- NaZnSb (P4/nmm): r2SCAN average volume per atom 24.2 Å³/atom [experiment: volume 24.61 Å³/atom (diffraction)]